Computed values

formula; symmetry; case; theory; remark; result; measured
LiInO2; I41/amd; +1% uniaxial strain along [001]; PBEsol; without LO-TO splitting; top optical phonon 546 cm⁻¹; -
NiAs-type NiTe; P63/mmc; -; PW91; -; "density of states within about 0.2 eV of the Fermi level 0.593 states/eV per atom; mean Fermi velocity 4.940 10⁵ m/s"; -
ordered GeS0.5Se0.5; P2_1/m, No. 11; -1.5% axial strain in the [010] direction; GW (G₀W₀@PBE); -; computed band gap 1.24 eV; unstrained GeS0.5Se0.5 (alloy, Pnma): band gap = 1.38 eV (polarised absorption and photoreflectance)
GaAl2As3; P3m1; -; optB88-vdW; -; volume 24.0 Å³ per atom; -
SnHfSr2O6; P4/mmm, No. 123; under an applied pressure of 1.5 GPa; PBE; -; computed band gap 2.51 eV; -
huntite-type Fe3LaB4O12; -; -; HSEsol; not the ground state; computed band gap 3.36 eV; -
In3GaSbP3; R3m; -1.5% biaxial strain in the (0001) plane, other dimensions held; LDA; -; lowest optical phonon at the zone centre (negative if imaginary) 49.84 cm⁻¹; -
WMoS4; P-6m2; -2% uniaxial strain along [11-20]; PET-OMAD-S+D3(BJ) (machine-learned potential); -; "energy relative to the unstrained cell 4.878 meV/atom; uniaxial stress, positive in tension -4.885 GPa"; -
TaW2Mo; P2/m; +1% uniaxial strain along [010]; WC; -; "density of states within about 0.2 eV of the Fermi level 0.383 states/eV per atom; mean Fermi velocity 7.732 10⁵ m/s"; -
Pb6O; P-31c, No. 163; biaxially strained by -2% in the (0001) plane; PBEsol; -; "lattice constant a 5.946 Å; lattice constant c 11.95 Å; density 11.43 g/cm³; mean distance to the nearest neighbour 2.527 Å; shortest distance from O to its first shell of neighbours 2.527 Å; longest distance from O to its first shell of neighbours 2.527 Å"; -
ordered Sn0.5Si0.5O2; P2_1, No. 4; sheared by +1.8% between the [100] and [010] axes; RPBE; -; computed band gap 2.54 eV; -
Sc4YN5; R-3m, No. 166; biaxially strained by -3% in the (0001) plane; PBEsol; -; volume 11.3 Å³ per atom; -
K3AgCr2O8; P-3m1; on the lattice of K3NaCr2O8; PBE; -; "lowest optical phonon at the zone centre (negative if imaginary) 14.79 cm⁻¹; mean electronic relative permittivity 3.577; long-wavelength refractive index (mean over directions) 1.891; birefringence (extraordinary less ordinary index) -0.080"; -
WC-type niobium mononitride; -; -; MACE-MPA-0 (machine-learned potential); -; elastic constant C44 138.1 GPa; -
Ti2S2SeTe; P3m1, No. 156; -; PBE+D3(BJ); -; volume 21.1 Å³ per atom; -
ordered GaP0.5Sb0.5; R3m, No. 160; -; PBEsol; -; volume 24.6 Å³ per atom; -
silver(I) nitrate; R-3c, No. 167; -; HSEsol; -; computed band gap 3.31 eV; -
SnTh2; I4/mcm, No. 140; same cell size and shape as Th2Ge; r²SCAN; -; density of states within about 0.2 eV of the Fermi level 0.755 states/eV per atom; -
fluorite calcium fluoride; -; -; vdW-DF; -; energy of formation -4.43 eV per atom; formation enthalpy = -1220 kJ/mol (298 K)
SiGe; Cm; -0.8% biaxial strain in the (010) plane; r²SCAN; -; computed band gap 0.63 eV; Si0.5Ge0.5 (alloy, amorphous): optical gap = 1.45 eV (film, hydrogenated a-Si,Ge:H, about 50 at.% Ge, glow discharge, Tauc plot)
Ir7Mn4Ge6; Im-3m, No. 229; -; PBE; -; energy of formation -0.21 eV per atom; -
Ca4PdO6; R-3c; -3.6% biaxial strain in the (0001) plane; PBE; -; volume 12.4 Å³ per atom; -
Al2Mo; P4/mmm, No. 123; biaxially strained by +0.75% in the (001) plane; LDA; -; computed band gap 0.00 eV; unstrained Al2Mo (phase not stated): band gap = 0 eV (metallic, no gap)
CdPbSeTe; R3m, No. 160; under an applied pressure of 8 GPa; RPBE; -; volume 26.9 Å³ per atom; -